Computed values

LiTa3O8 (C2/c) / r2SCAN+rVV10 / average volume per atom 11.3 Å3/atom; vs experimental value: volume = 11.41 Å³/atom (diffraction)
CaAg₁₀Al₂ (Immm, No. 71) / DFT (r2SCAN) / average volume per atom 18.4 Å3/atom
Y₃Au₇Ga₄ (C2/m, No. 12) / DFT (r2SCAN) / average volume per atom 19.4 Å3/atom
Tm₃InN (Pm3̄m, No. 221) / DFT (r2SCAN) / average volume per atom 20.8 Å3/atom; vs experimental value: volume = 20.87 Å³/atom (diffraction)
LaGeBi (Cmcm, No. 63) / r2SCAN+rVV10 / average volume per atom 28.3 Å3/atom
Zr₂N₂S (P6₃/mmc, No. 194) / r2SCAN+rVV10 / average volume per atom 14.5 Å3/atom; vs experimental value: volume = 14.47 Å³/atom (diffraction)
BaCuV₂O₇ (Pnma, No. 62) / r2SCAN+U / average volume per atom 14.2 Å3/atom; vs experimental value: volume = 14.17 Å³/atom (diffraction)
Ti₈N₅ (R3̄m, No. 166) / DFT (r2SCAN) / average volume per atom 11.5 Å3/atom
CaY4Ge3O13 (P63) / DFT (r2SCAN) / average volume per atom 13.0 Å3/atom
Ni₃Cu₅ (Cmmm, No. 65) / DFT (r2SCAN) / average volume per atom 11.0 Å3/atom
monoclinic In₂Ge₂O₇ / r2SCAN+rVV10 / average volume per atom 12.9 Å3/atom; vs experimental value: volume = 12.54 Å³/atom (diffraction)
MgAl2GeN4 (I-42m) / DFT (r2SCAN) / average volume per atom 11.0 Å3/atom
Ni₃TeO₆ (R3, No. 146) / r2SCAN+U / average volume per atom 10.4 Å3/atom; vs experimental value: volume = 10.34 Å³/atom (diffraction)
MnP-type ZrTe / DFT (r2SCAN) / average volume per atom 24.9 Å3/atom; vs experimental value: volume = 24.20 Å³/atom (293 K, diffraction)
CaBe2Ge2-type ThNi₂P₂ / r2SCAN+rVV10 / average volume per atom 15.0 Å3/atom
Y₅Cu₂Te₂ (Cmce, No. 64) / r2SCAN+rVV10 / average volume per atom 25.7 Å3/atom
rock-salt MgSe (Fm-3m) / HSEsol / average volume per atom 20.1 Å3/atom
Ti₃OsB₄ (Amm2, No. 38) / DFT (PBEsol) / average volume per atom 9.9 Å3/atom
CdCN₂ (R3̄m, No. 166) / hybrid DFT (HSE06) / average volume per atom 13.3 Å3/atom; vs experimental value: volume = 13.10 Å³/atom (diffraction)
CaBeSi₂As₄ (I4̄, No. 82) / hybrid DFT (HSE06) / average volume per atom 22.9 Å3/atom
Ca₃GaN₃ (C2/m, No. 12) / DFT (r2SCAN) / average volume per atom 14.8 Å3/atom
Sb₂O(SO₄)(TeO₃) (P1̄, No. 2) / DFT (r2SCAN) / average volume per atom 15.4 Å3/atom
chalcopyrite CdSiAs₂ (I4̄2d, No. 122) / DFT (r2SCAN) / average volume per atom 23.9 Å3/atom
wurtzite-kesterite Cu₂ZnSiS₄ / DFT (r2SCAN) / average volume per atom 17.9 Å3/atom; vs experimental value: Cu2ZnSiS4 (Pmn21): volume = 18.26 Å³/atom (296 K, diffraction)